Computed values

Cu2STe (space group I-42d), neutral S antisite on the Te site, 32-site supercell | DFT (r2SCAN) | electronic density of states near the Fermi level (within about 0.4 eV) 0.716 states/eV per atom
Mo2ReSnS8 (space group Imm2), Fe substituting for Mo, 1 in 4 | rVV10 | electronic density of states near the Fermi level (within about 0.4 eV) 0.320 states/eV per atom
Ca2V2O7 (space group C2/m) | r²SCAN+D3(BJ) (remark: doubtful) | m_e* 2.07 mₑ
ScGaAlN3 (space group Cmc21), neutral Ga antisite on the Sc site, 24-atom supercell, referenced to the pure elements | hybrid DFT (HSE06) (remark: doubtful: it includes the strain energy of another functional's geometry) | defect formation enthalpy ΔH_f 2.71 eV
Ge2Si (space group P2/m) | hybrid DFT (HSE06) | ΔE_f 0.01 eV per atom
LaCu3P2 (space group C2/m), (1 0 0) surface, thickness t = 19.8 Å | MACE-MPA-0 (machine-learned potential) | surface energy σ 1.30 J m-2
SnAsSe3 (space group P63mc), freestanding sheet, 2-layer | r²SCAN+D3(BJ) | average nearest-neighbor distance ⟨d_NN⟩ 2.702 angstrom | distance between the outermost atomic planes 16.16 angstrom | mean interlayer spacing ⟨d⟩ 9.547 angstrom
Mg6Rh2Pd (space group P-3m1), Ag dopant on a Mg site (next to 3 Mg, 1 Pd and 3 Rh), 1 out of 24 | DFT (r2SCAN) | energy of substitution 0.53 eV
HgGa4Sb4Se (space group Cm), S dopant on a Sb site (site 4 of 4), 1 out of 12 | DFT (r2SCAN) | calculated occupied-unoccupied gap 0.000 eV
CdHgS2 (space group I-42d), (1 1 0) surface, thickness t = 6.2 Å | TASK | calculated E_g^dir 2.253 eV
BeZnTeSe (space group Pmc21) | PET-MAD-S 1.6+D3(BJ) (machine-learned potential) | transverse sound velocity v_t of the polycrystalline aggregate 2.585 km s⁻¹ | Debye temperature derived from elastic moduli 304.2 K
Mo4SeTe7 (space group Cm) | hybrid DFT (HSE06) | calculated widest band gap in the vicinity of the Fermi level 1.124 eV | calculated occupied-unoccupied gap 1.124 eV
Ti2TaNbC4 (space group Pmmm), neutral vacant Ti site, 32-atom supercell, referenced to the pure elements | hybrid DFT (HSE06) (remark: doubtful: it includes the strain energy of another functional's geometry) | defect formation enthalpy ΔH_f 6.97 eV
Pt4SSe7 (space group P3m1), neutral Se vacancy (site 4 of 7), 36-atom cell | BEEF-vdW | electronic density of states near the Fermi level (within about 0.4 eV) 0.252 states/eV per atom
Zr2Ni12Si7 (space group P-3), Ge dopant on a Si site (6-fold site), 1 out of 14 | r²SCAN+SOC | electronic density of states near the Fermi level (within about 0.4 eV) 0.507 states/eV per atom
Rb2CrF6 (space group Fm-3m), neutral vacant F site, 36-site supercell | hybrid DFT (HSE06) | electronic density of states near the Fermi level (within about 0.4 eV) 0.072 states/eV per atom | spin polarization P close to the Fermi level 100 % | total magnetic moment per cell 9 Bohr magnetons | largest local magnetic moment (spin contribution) 2.460 Bohr magnetons
NiCu2Al2 (space group R3m), neutral Al antisite on the Cu site (next to 3 Al, 6 Cu and 3 Ni), 35-atom supercell, referenced to the pure elements | PET-MAD-S 1.6 (machine-learned potential) | defect formation enthalpy ΔH_f -0.75 eV
HfPdZn4 (space group P4/mmm), (1 1 0) surface, thickness t = 10.6 Å | DFT (r2SCAN) | average nearest-neighbor distance ⟨d_NN⟩ 2.647 angstrom | distance between the top and bottom atomic planes of the slab 8.799 angstrom | shortest interatomic distance d_min 2.579 angstrom
orthorhombic MgGeN2 (space group Pna21), Cd dopant on a Ge site, 1 out of 8 | TM | calculated widest band gap in the vicinity of the Fermi level 1.995 eV | calculated occupied-unoccupied gap 0.123 eV; vs expt.: MgGeN2 (Pna21): band gap = 4.28 eV (film, optical transmittance)
LuOBr (space group R-3m), freestanding sheet, 2-layer | HSE06+D3 | cleaving energy 0.19 J m-2
MnFeCo6Ni6 (space group P-6) | SevenNet-0 (machine-learned potential) | volume per atom 11.0 Å^3/atom
Mg4Zn3 (space group R-3), neutral B interstitial, 28-atom cell, Zn-rich | DFT-PBEsol (remark: doubtful) | defect formation enthalpy ΔH_f 1.63 eV
AuCuSn2 (space group P1), neutral Sn self-interstitial, 24-site supercell | DFT (r2SCAN) | electronic density of states near the Fermi level (within about 0.4 eV) 0.353 states/eV per atom
Ga5PAs3Sb (space group Cm), (0 1 0) surface, thickness t = 8.1 Å | DFT (LDA) (remark: doubtful: it includes the strain energy of another functional's geometry) | surface energy σ 0.75 J m-2
Th2S2SeH2 (space group R-3m), sheet, 1 layer | rVV10 | ionization potential 7.30 eV
Ni4Zn3Ge (space group I4/mmm), (1 0 0) surface, thickness t = 7.7 Å | HISS | calculated band-gap energy 0.00 eV
LaPb (space group I41/amd), (0 0 1) surface, thickness t = 5.5 Å | r²SCAN+SOC (remark: doubtful: it includes the strain energy of another functional's geometry) | surface energy σ 0.53 J m-2
InAuNiSn (space group C2/m), (0 1 0) surface, thickness t = 8.3 Å | MACE-MPA-0 (machine-learned potential) | surface energy σ 0.78 J m-2
La6Mn2InGaS14 (space group P3) | B1WC (remark: not the ground state) | magnetic moment per atom 0.42 Bohr magnetons per atom
InGa2Al3As6 (space group Pmm2), Si dopant on an In site, 1 out of 4 | DFT (r2SCAN) | length of lattice vector a 4.041 angstrom | lattice constant b 12.20 angstrom | c-axis lattice parameter 5.716 angstrom | ⟨d⟩ from the doped site to its 4 NNs 2.409 angstrom | volume change per atom -0.955 %
PtCu2Al (space group C2/m), (0 1 0) surface, thickness t = 8.3 Å | DFT (r2SCAN) | workfunction 4.42 eV
SrAu2Ga (space group P63/mmc), (11-20) surface, thickness t = 11.3 Å | r²SCAN+SOC (remark: doubtful: it includes the strain energy of another functional's geometry) | surface energy σ 0.83 J m-2